First-principles data

compound & symmetry & lab value & theory & volume per atom [Å³/atom] \\
\hline
zinc blende AlAs & F4̄3m & volume 22.67 Å³/atom (diffraction) & DFT-LDA & 22 \\
Zr₃₆AuGe₁₇N₁₈ & P6̄m2 & - & r2SCAN meta-GGA & 16 \\